Within B3LYP, In8CrSi7O28 (Cm) is found to have a formation energy of -2.35 eV/atom. Within r2SCAN+rVV10, monoclinic BiErCl6 (C2) (remark: 4f moments left out) is found to have a magnetic moment of 0.00 μB/atom. rhombohedral YLi3S3 (R-3) was studied in r2SCAN+rVV10, where its density equals 2.56 g/cm³, its energy above competing phases equals 27 meV/atom and its cohesive energy equals 4.47 eV/atom. trigonal Co2BiO6 (P-31m) was studied in r2SCAN+rVV10, where its formation energy equals -1.16 eV/atom. cubic Ti2Sc2O7 (Fd-3m) was studied in HSEsol, where its calculated band gap equals 3.99 eV. triclinic Cd16Mg8OSe15S8 (P1) was studied in HSEsol, where its volume equals 25.3 Å³/atom. Within r2SCAN+U, monoclinic V8In7SbO28 (C2) is found to have a volume of 13.6 Å³/atom. Within r²SCAN, the (0001) surface plane of hexagonal AlPt2Y (P63/mmc) is found to have a surface energy of 1.54 J/m2. Within r2SCAN+U, Mg3ZnV16O36 (P1) is found to have a volume of 11.5 Å³/atom. Sc2Zr3N4 (C2/m) was studied in r2SCAN+rVV10, where its bulk modulus equals 202 GPa. The (100) surface plane of cubic Co4La3Si4 (I-43m) was studied in r²SCAN, where its surface energy equals 1.61 J/m2. Within GGA-PBEsol, Y2Te5 (Cmcm) is found to have a shear modulus of 24 GPa and a Young's modulus of 62 GPa. A neutral S vacancy in CdGa4Bi4S (R3m) was studied in r2SCAN+rVV10, where its change of the net moment by a vacancy equals 0.00 μB. Within HSE, K2NiF4-type Ca2SiO4 is found to have a calculated band gap of 6.13 eV. Within r²SCAN, orthorhombic Au2Pt2Mg7 (Imm2) is found to have a bulk modulus of 77 GPa. tetragonal MgAg2SiS4 (I-4) was studied in HSE, where its volume equals 21.8 Å³/atom. Within r2SCAN+U, orthorhombic V2InO5 (Cmcm) is found to have a bulk modulus of 174 GPa. Measurements on AgBa (Pnma) find a volume of 35.86 Å³/atom (diffraction). Within r²SCAN, orthorhombic AgBa (Pnma) is found to have a volume of 36.2 Å³/atom. monoclinic AlGa2Te3 (C2/m) was studied in r2SCAN+rVV10, where its density equals 4.91 g/cm³, its energy above competing phases equals 0 meV/atom and its cohesive energy equals 3.30 eV/atom. Within HSE, rhombohedral BiLa3S6 (R-3) is found to have a calculated band gap of 3.08 eV. Within RPBE, the (11-24) surface plane of δ-SnAu (P63/mmc) is found to have a work function of 4.38 eV. Within r²SCAN, Cu2MgIn2S5 (C222) is found to have a density of 4.18 g/cm³, an energy above competing phases of 12 meV/atom and a cohesive energy of 3.74 eV/atom. In the lab, V4O7 (P-1) shows a cohesive energy of 6.0567 eV per atom (triclinic, 0 K). triclinic V4O7 (P-1) was studied in r²SCAN, where its density equals 4.76 g/cm³, its energy above competing phases equals -4 meV/atom, its cohesive energy equals 6.18 eV/atom and its states at Fermi level equals 0.34 per eV per atom. monoclinic HgAg2I2 (C2/m) was studied in HSE, where its calculated least direct gap equals 1.49 eV.